Computed values

According to HSE06@PBE, Cd4 Pb1 Se5 [Imm2] (+0.75% biaxial strain in the (010) plane) has a theoretical smallest direct gap of 1.908 eV.

Experimentally, Mo0.25W0.75S2 (alloy, P63/mmc) has an optical gap of 1.9 eV (1 layer, reflectance contrast at room temperature). At the DFT-LDA level, ordered Mo0.25W0.75S2 [R3m] (-1.5% biaxial strain in the (0001) plane) shows a theoretical smallest direct gap of 1.466 eV.

According to GGA-PBEsol, C2 Si1 W1 [I-42d] (+1% biaxial strain in the (001) plane) has a theoretical Eg of 0.00 eV.

At the GGA-PBEsol level, Mo5 N8 Ti3 [Pmm2] shows a DOS near EF (about ±0.4 eV) of 0.322 states/eV per atom.

Measurements on N1 V1 (Fm-3m) find a volume of 8.77 Å³/atom (diffraction). At the GGA-PBE level, N1 V1 [Fm-3m] shows a volume per atom of 8.8 Å3/atom.

According to DFT-LDA, Fe1 Mn3 Ni4 [Cmmm] (remark: doubtful: it includes the strain energy of another functional's geometry) has an enthalpy of formation of 0.22 eV atom⁻¹.

In the lab, unstrained LiC6 (P6/mmm) shows a highest zone-centre phonon of 1595 cm⁻¹ (Raman). According to PET-OMAD-S (machine-learned potential), lithium-intercalated graphite (LiC6) (+3% biaxial strain in the (0001) plane, other dimensions held) (remark: without LO-TO splitting) has a highest phonon wavenumber at q = 0 (without LO–TO splitting) of 1229 cm^-1.

In experiments on unstrained MoTe2 (P63/mmc), the band gap is 1.0 eV (indirect, bulk). At the GW (G₀W₀@PBE) level, hexagonal MoTe2 (-1% biaxial strain in the (0001) plane) shows a theoretical Eg of 0.99 eV.

In experiments on CsCl (Pm-3m), the highest zone-centre phonon is 101 cm⁻¹ (film, far-infrared transmission). According to GGA-PBEsol, rock-salt CsCl [Fm-3m] (remark: without LO-TO splitting) has a highest phonon wavenumber at q = 0 (without LO–TO splitting) of 98 cm^-1.

According to GGA-PBE, CsAu3O2 [P-3m1] (remark: without LO-TO splitting) has a highest phonon wavenumber at q = 0 (without LO–TO splitting) of 528 cm^-1.

At the HSE06 hybrid DFT level, rutile VO2 shows a max. atomic spin moment ms of 0.826 Bohr magnetons.

According to r2SCAN meta-GGA, Ge1 Hf1 O8 Zr2 [Amm2] has an enthalpy of formation of -3.19 eV atom⁻¹.

According to GGA-PBEsol, ordered Al0.25In0.75Sb0.5As0.5 [Pm] has a density of 5.301 g/cm^3, an average nearest-neighbour interatomic distance of 2.602 Å, an a-axis lattice constant of 6.203 Å, a b lattice parameter of 4.396 Å, a unit-cell parameter c of 8.786 Å and a β (conventional cell) of 90.18 °.

According to GGA-PBE, ordered Mg0.5Zn0.5O [Pm] (-2% biaxial strain in the (010) plane) has a distance from zinc to the furthest atom in its first coordination sphere of 2.018 Å and a strain along the (010) plane normal of 2.123 %.

According to GGA-PBEsol, ordered Ge0.2Si0.8C [I-4m2] (+1.2% uniaxial strain along [110]) has a strain energy per atom of 1.496 meV atom⁻¹ and a uniaxial stress (+ tensile, − compressive) of 3.784 GPa.

At the GGA-PBEsol level, ordered In0.5Ga0.5Sb [P3m1] (at 1.5 GPa) shows a volume strain εV of -2.995 %.

At the MACE-MPA-0 (machine-learned potential) level, Al1 Ga2 Lu1 O6 [Cm] (at 3 GPa) shows a volume per atom of 11.7 Å3/atom.

At the GGA-PBEsol level, ordered Ba0.5Sr0.5Zr0.5Ti0.5O3 [Pmm2] shows an average electron effective mass of 1.86 m0.

According to GGA-PBE, ordered Na0.75Li0.25Br0.25Cl0.75 [Imm2] has a density of 1.868 g/cm^3, an average nearest-neighbour interatomic distance of 2.553 Å, an a-axis lattice constant of 8.664 Å, a b lattice parameter of 8.750 Å and a unit-cell parameter c of 12.29 Å.

At the GGA-PBEsol level, Ba2 Nb1 O6 Ti1 [P4/mmm] (+4.5% shear strain between [100] and [001]) shows an average nearest-neighbour interatomic distance of 2.169 Å, a shortest center-to-vertex distance in the Ti coordination polyhedron of 2.008 Å and a distance from titanium to the furthest atom in its first coordination sphere of 2.017 Å.

Experimentally, unstrained Al2Cu (I4/mcm) has a volume of 14.96 Å³/atom (diffraction). At the EAM (force field) level, fluorite-type Al2Cu (+3% biaxial strain in the (001) plane) shows a volume per atom of 15.6 Å3/atom.

According to GGA-PBEsol, YPtSn [F-43m] has a DOS near EF (about ±0.2 eV) of 1.077 states/eV per atom, a mean carrier speed at the Fermi energy of 2.910 10⁵ m/s, an isotropic shear modulus μ (Hill approximation) of 35.22 GPa, an E_VRH of 94.97 GPa, a C11 of 166.4 GPa and a C12 of 73.10 GPa.

According to GGA-PBE, ordered TiSi0.5Ge0.5 [C2/m] has a shortest center-to-vertex distance in the Ti coordination polyhedron of 2.591 Å and a distance from titanium to the furthest atom in its first coordination sphere of 3.118 Å.

At the SevenNet-0 (machine-learned potential) level, Mg3CdZn2Te6 [Pm] (remark: without LO-TO splitting) shows a highest phonon wavenumber at q = 0 (without LO–TO splitting) of 262 cm^-1.